Computed values

Calculations on Pb₂InTaO₆ (P4/mmm, #123) with DFT (r2SCAN) yield a volume of 13.9 A^3/atom.
Calculations on SrLu₂S₂H₄ (I4/mmm, #139) with DFT (r2SCAN) yield a volume of 14.6 A^3/atom.
With DFT (PBEsol), we obtain for FeNbF₆ (Fm3̄m, #225) (biaxial ε∥ = +0.5%, (001) plane) a volume of 16.1 A^3/atom. In the lab, unstrained FeNbF6 (R-3) shows a volume of 14.92 Å³/atom (diffraction).
With DFT (LDA), we obtain for GaBNAs (P-6m2) (+1% biaxial strain in the (0001) plane) a volume of 15.8 A^3/atom.
With rVV10, we obtain for Tl₃Ga₃S₃Te₂Se (P31m, #157) a volume of 29.0 A^3/atom.
Calculations on ordered ScAl₀.₅In₀.₅ (Fm3̄m, #225) with DFT (LDA) yield a volume of 19.6 A^3/atom.
Calculations on ordered Hf₀.₅Zr₀.₅B₂ (Pmmm, #47) with WC yield a volume of 9.9 A^3/atom.
With HISS, we obtain for CaZnGa₂Al (I4̄m2, #119) (biaxial ε∥ = +3%, (001) plane) a volume of 20.3 A^3/atom.
Calculations on Ba₂SrCu₃O₆ (C2/m, #12) (biaxial ε∥ = +0.8%, (100) plane) with DFT (PBEsol) yield a volume of 14.3 A^3/atom.
Calculations on LaCu₂Al (R3̄m, #166) with DFT (PBEsol) yield a volume of 19.2 A^3/atom.
Calculations on CaCO3 (R32) with MS-PBEl yield a volume of 13.1 A^3/atom. In the lab, CaCO3 (R-3c) shows a volume of 12.29 Å³/atom (298 K, diffraction).
Calculations on Cu₂FeI₄ (I4̄2m, #121) with DFT (LDA) yield a volume of 27.4 A^3/atom.
Calculations on LiNbO3-type MgTiO3 (R3c) (-1% uniaxial strain along [11-20]) with DFT (LDA) yield a volume of 9.9 A^3/atom. As measured, unstrained MgTiO3 (R-3) has a volume of 10.26 Å³/atom (diffraction).
Calculations on ordered Zn₀.₂₅Cd₀.₇₅Te (R3m, #160) with PET-OMAD-S+D3(BJ) (machine-learned potential) yield a volume of 31.4 A^3/atom.
Calculations on W2SnSe5Te (Cm) with optB88-vdW yield a volume of 25.3 A^3/atom.
With DFT (r2SCAN), we obtain for Au₂In₃Sn (P4̄m2, #115) a volume of 24.0 A^3/atom.
With DFT (PBEsol), we obtain for Sr₂CaSe₃ (P3̄m1, #164) a volume of 28.3 A^3/atom.
Calculations on Ti2CAs (R3m) with DFT (r2SCAN) yield a volume of 13.3 A^3/atom.
With r2SCAN+SOC, we obtain for TiCuRhGa (F4̄3m, #216) a volume of 13.8 A^3/atom.
Calculations on Ti₃Nb₂Pd (P4/mmm, #123) with DFT (r2SCAN) yield a volume of 16.7 A^3/atom.
Calculations on zinc blende GaP (F4̄3m, #216) with DFT (r2SCAN) yield a volume of 20.3 A^3/atom. When GaP (F-43m) is measured, the volume is 20.24 Å³/atom (diffraction).
Calculations on Heusler Co₂MnSb (Fm3̄m, #225) with DFT (LDA) yield a volume of 12.6 A^3/atom.
Calculations on NbRu₅ (P6̄2m, #189) with hybrid DFT (HSE06) yield a volume of 13.9 A^3/atom.
With DFT (r2SCAN), we obtain for YNiAs (P63/mmc) a volume of 18.1 A^3/atom.